When orthorhombic O<sub>4</sub>SnZr [Pmmm] is calculated with r²SCAN+rVV10, the volume per atom is 12.4 Å3/atom. We ran phonons alone in PBEsol, at 300 K on CInZr<sub>2</sub> MAX phase and found that its electronic mean free path ℓ at T = 300 K is 15.0 nm. When orthorhombic PdSe<sub>5</sub>Ta<sub>2</sub> [Cmcm] is calculated with r²SCAN+rVV10, from the Fermi surface, the mean plasma frequency is 0.79 eV. When orthorhombic GeHfTe<sub>4</sub> [Pmn2<sub>1</sub>] is calculated with r²SCAN+rVV10 with independent particles and r²SCAN+rVV10's gap, the ion-clamped dielectric constant within the independent-particle approximation (IPA) is 13.11 and the variation of the optical absorption onset with polarisation is 0.28 eV. We ran r²SCAN+rVV10 on trigonal AgHgI<sub>6</sub>Sc [P312] and found that its volume per atom is 35.1 Å3/atom. When monoclinic F<sub>2</sub>O<sub>3</sub>ScTa [Cc] is calculated with HSE06 hybrid DFT, the calculated smallest direct gap is 5.28 eV and the calculated SOC-corrected band gap is 5.19 eV. When stannite Cu<sub>2</sub>Se<sub>4</sub>SiZn is calculated with r2SCAN meta-GGA, the highest hole effective mass in any crystal direction is 0.73 mₑ, the vertical energy spacing from the valence band edge to the next band below is 0.00 eV, the minimum interband spacing to the next-higher band over near-edge electron states is 0.99 eV, the minimum splitting between the top two valence bands near the VBM is 0.00 eV, the energy separation between the CBM and the opposite-spin conduction band edge is 0.00 eV and the magnitude of the exchange splitting of the valence band edge is 0.00 eV. When cubic ThYb [Pm-3m] is calculated with r²SCAN+rVV10, the formation energy per atom is 0.09 eV/atom. When MnP-type GePd [Pnma] is calculated with r2SCAN meta-GGA, the width of the hyperbolic energy window is 0.00 eV, the chroma C* is 2, the CIE L* is 79, the colour coordinate a* is -2, the b* (yellowness/blueness) is 1 and the lowest of the three principal plasma energies is 4.59 eV. We ran r²SCAN+rVV10 on trigonal C<sub>2</sub>Na<sub>2</sub>Pt [P-3m1] and found that its lowest zone-center optical phonon frequency is 96 1/cm and its highest Γ-point phonon frequency including LO–TO splitting is 1858 1/cm. We ran DD-r²SCANH with spin-orbit coupling on rhombohedral Li<sub>2</sub>O<sub>6</sub>ReY [R3] and found that its bandgap difference (lowest direct − fundamental, DD-r2SCANH) is 0.14 eV. We ran Boltzmann equation in PET-MAD, on a structure that the potential relaxed and DFT didn't on K2Na3InO4 [Pmc21] (temperature: 300) and found that its MLIP-BTE fraction of phonon thermal conductivity arising from intermode tunneling at 300 K is 50 %, its MLIP-BTE ratio of four-phonon to total scattering for heat-conducting modes at T = 300 K is 18 % and its phonon mean free path at 50% cumulative lattice thermal conductivity at 300 K (BTE, machine-learning potential) is 6.6 nm. Measurements on BiNbO4 (P-1) find a volume of 13.55 Å³/atom (diffraction). We ran r²SCAN+D3 on BiNbO4 [P21] and found that its volume per atom is 13.7 Å3/atom. Experimentally, InI (orthorhombic, Cmcm) has a density of 5.31 g/cm³ (298 K). When InI [P63/mmc] is calculated with HSE06+D3, the calculated smallest direct gap is 1.24 eV, the ρ<sub>calc</sub> is 5.12 g cm⁻³ and the E<sub>compound</sub> − E<sub>competing</sub> phases is 93 meV/atom. We ran DD-r²SCANH with spin-orbit coupling on CaI2 [P-3m1] and found that its bandgap difference (lowest direct − fundamental, DD-r2SCANH) is 0.72 eV. We ran r2SCAN meta-GGA on TiVC [R3m] and found that its volume per atom is 12.0 Å3/atom. When monoclinic BiCaNaSe<sub>3</sub> [C2/m] is calculated with HSE06 hybrid DFT, the calculated smallest direct gap is 2.59 eV. When rhombohedral HgK<sub>4</sub>Sb<sub>2</sub> [R-3m] is calculated with HSE06 hybrid DFT, the volume per atom is 45.2 Å3/atom. When HfRu2Be [Fm-3m] is calculated with r2SCAN meta-GGA, the net magnetic moment μ is 0.00 μ_B/atom. When orthorhombic PbS<sub>3</sub>Zr [Pnma] is calculated with DFT (PBEsol) (remark: without LO-TO splitting), the highest phonon wavenumber at q = 0 (without LO–TO splitting) is 334 1/cm. We ran r²SCAN+rVV10 on monoclinic S<sub>2</sub>Sb [C2/m] and found that its calculated smallest direct gap is 0.99 eV. We ran r²SCAN+rVV10 on monoclinic I<sub>2</sub>PSbZn<sub>4</sub> [Pc] and found that its formation energy per atom is -0.33 eV/atom. We ran DFT (PBEsol) on hexagonal ReTc<sub>3</sub>Y<sub>2</sub> [P6<sub>3</sub>/mmc] and found that its formation energy per atom is -0.15 eV/atom. When trigonal BiBrLi<sub>2</sub>Se<sub>2</sub> [P-3m1] is calculated with r²SCAN, quasi-harmonic to first order, the r²SCAN orientation-averaged coefficient of linear thermal expansion at 300 K is 43.4 ppm/K, the average Grüneisen parameter at 300 K (r2SCAN) is 2.56 and the r2SCAN thermal pressure coefficient at 300 K is 4.34 MPa/K. When Ba2CaUO6 [Fm-3m] is calculated with r2SCAN meta-GGA, the net magnetic moment μ is 0.00 μ_B/atom. When monoclinic GeO<sub>5</sub>SiZn [C2/c] is calculated with a calculation of effective masses (r²SCAN on HSE06's structure, without spin-orbit coupling), the mean hole effective mass m<sub>h</sub>* is 2.25 mₑ, the DOS effective mass of electrons m<sub>de</sub> is 0.35 mₑ, the smallest principal value of the conduction-band effective mass tensor is 0.34 mₑ, the heaviest principal electron mass is 0.37 mₑ, the interband spacing to the next-higher band at the electron band edge is 2.13 eV and the hole density-of-states effective mass is 4.65 mₑ. We ran HSE06, intrinsic part, bands filled at 300 K on tetragonal Au<sub>4</sub>Si [I-42m] and found that its spin Hall conductivity (HSE06) is 171 ħ/e S/cm and its HSE06 spin Hall conductivity with spin polarization parallel to the spin current is 41 ħ/e S/cm. When trigonal CdO<sub>6</sub>SnTe [P312] is calculated with HSE06 hybrid DFT, the formation energy per atom is -1.26 eV/atom. When rhombohedral BrClCuLi [R3m] is calculated with r²SCAN+D4, the volume per atom is 21.4 Å3/atom. When tetragonal KLiPo [P4/nmm] is calculated with r²SCAN+rVV10, the ρ<sub>calc</sub> is 4.45 g cm⁻³, the E<sub>compound</sub> − E<sub>competing</sub> phases is -65 meV/atom and the cohesive energy is 2.76 eV/atom. When rhombohedral BiIMnTe<sub>2</sub> [R3m] is calculated with r²SCAN+rVV10, the maximum on-site magnetic moment is 4.52 Bohr magnetons, the saturation magnetisation μ_0M_s is 0.00 T and the magnetic energy difference ΔE = E<sub>other</sub> − E<sub>FM</sub> (lowest-energy other order) is -2 meV per magnetic atom. When monoclinic MoP<sub>4</sub> [C2/c] is calculated with r2SCAN meta-GGA, the plasmonic quality factor −ε<sub>1</sub>/ε<sub>2</sub> at 532 nm is 0.00, the optical reflectivity at a wavelength of 532 nm is 43 % and the T<sub>vis</sub> (daylight, 10 nm thick film) is 30 %.